Compound; Space group; Functional; Result; measured
K2SO4; Pnma; HSEsol; "lattice parameter a 7.408 Å; b lattice parameter 5.716 Å; c 10.008 Å"; a = 7.489, b = 10.073, c = 5.763 Å (orthorhombic beta-K2SO4 (olivine type), powder X-ray diffraction, on the paper's own axes)
K2B4O7; P-1; LAK; "lattice parameter a 6.482 Å; b lattice parameter 9.576 Å; c 10.396 Å; angle between the b and c axes 89.47 deg; angle β between lattice vectors a and c 77.31 deg; γ 78.87 deg"; -
EuPd2Si2; I4/mmm; revPBE+D3; "lattice parameter a 4.129 Å; c 9.939 Å"; a = 4.24, c = 9.863 Å (300 K, powder X-ray diffraction)
tetradymite-type Sb2Te2Se; R-3m; PBE0; "lattice parameter a 4.192 Å; c 31.749 Å"; a = 4.188, c = 29.937 Å (tetradymite type)
CsBa2SnS4Cl; P2_1/c; RPBE; "lattice parameter a 10.200 Å; b lattice parameter 9.242 Å; c 13.144 Å; angle β between lattice vectors a and c 91.50 deg"; -
alunite (KAl3(SO4)2(OH)6); -; BLYP; "lattice parameter a 7.117 Å; c 18.109 Å"; a = 6.96, c = 17.35 Å (alunite)
Ba3GeS5; Pnma; DFT (PBE); "lattice parameter a 12.152 Å; b lattice parameter 9.611 Å; c 8.737 Å"; a = 12.053, b = 9.55, c = 8.598 Å (296 K, diffraction, on the paper's own axes)
Ni; Fm-3m; r²SCAN0; lattice parameter a 3.632 Å; a = 3.52 Å (fcc, 298 K)
Ni2TiIn; Fm-3m; vdW-DF-cx; lattice parameter a 6.049 Å; a = 6.099 Å (Cu2MnAl type)
NaI; Fm-3m; DFT (PBEsol); lattice parameter a 6.417 Å; a = 6.46 Å (300 K)
InPS4; I-4; PBE0; "lattice parameter a 5.770 Å; c 9.116 Å"; a = 5.6, c = 9.02 Å (structure determination)
Zn3In2S6; P3m1; r2SCAN meta-GGA; "lattice parameter a 3.876 Å; c 18.251 Å"; a = 3.87, c = 18.9 Å (diffraction)
orpiment (As2S3); -; optB86b-vdW; "lattice parameter a 4.135 Å; b lattice parameter 9.545 Å; c 12.271 Å; angle β between lattice vectors a and c 109.26 deg"; a = 4.263, b = 9.606, c = 12.184 Å (monoclinic alpha (orpiment), 300 K, P21/c setting, synchrotron powder XRD, on the paper's own axes)
hexagonal Mn3Ge; -; r²SCAN+D4; "lattice parameter a 5.322 Å; c 4.387 Å"; a = 5.347 Å (D0_19, composition Mn3.4Ge)
312 MAX phase Ti3GeC2; -; revTPSS; "lattice parameter a 3.078 Å; c 17.742 Å"; a = 3.087 Å (powder, X-ray diffraction)
IrGe; Pnma; optB88-vdW; "lattice parameter a 5.601 Å; b lattice parameter 3.649 Å; c 6.322 Å"; a = 5.605, b = 3.484, c = 6.296 Å (orthorhombic MnP-type, Pnma setting, single crystal X-ray diffraction, on the paper's own axes)
transjordanite (Ni2P); -; PBE+U; "lattice parameter a 5.938 Å; c 3.572 Å"; a = 5.865, c = 3.387 Å (Guinier X-ray powder diffraction)
Sn2P2Se6; P2_1/c; vdW-DF-cx; "lattice parameter a 6.831 Å; b lattice parameter 7.617 Å; c 11.532 Å; angle β between lattice vectors a and c 124.63 deg"; a = 6.808, b = 7.682, c = 11.667 Å (single crystal, 293 K, single-crystal X-ray diffraction, on the paper's own axes)
ZnSO4·7H2O; P2_12_12_1; vdW-DF3-opt2; "lattice parameter a 6.677 Å; b lattice parameter 11.820 Å; c 11.946 Å"; -
β-CdTeO3; -; r2SCAN meta-GGA; "lattice parameter a 7.493 Å; b lattice parameter 14.566 Å; c 11.082 Å"; a = 7.458, b = 14.522, c = 11.046 Å (293 K, diffraction, on the paper's own axes)
KSi2P3; C2/c; r²SCAN+D3; "lattice parameter a 10.112 Å; b lattice parameter 10.110 Å; c 20.935 Å; angle β between lattice vectors a and c 96.93 deg"; -
Ba2GaSe4; P2_1/c; DFT (PBE); "lattice parameter a 13.361 Å; b lattice parameter 6.518 Å; c 21.007 Å; angle β between lattice vectors a and c 104.31 deg"; a = 13.239, b = 6.431, c = 20.643 Å (single crystal, single-crystal X-ray diffraction, on the paper's own axes)
FeB-type TiSi; Pnma; DFT (PBE); "lattice parameter a 6.534 Å; b lattice parameter 3.648 Å; c 5.008 Å"; a = 6.55, b = 3.64, c = 4.99 Å (published cell of synthetic TiSi, on the paper's own axes)
rock-salt SrTe; Fm-3m; r²SCAN+rVV10; lattice parameter a 6.666 Å; a = 6.65 Å (rock salt)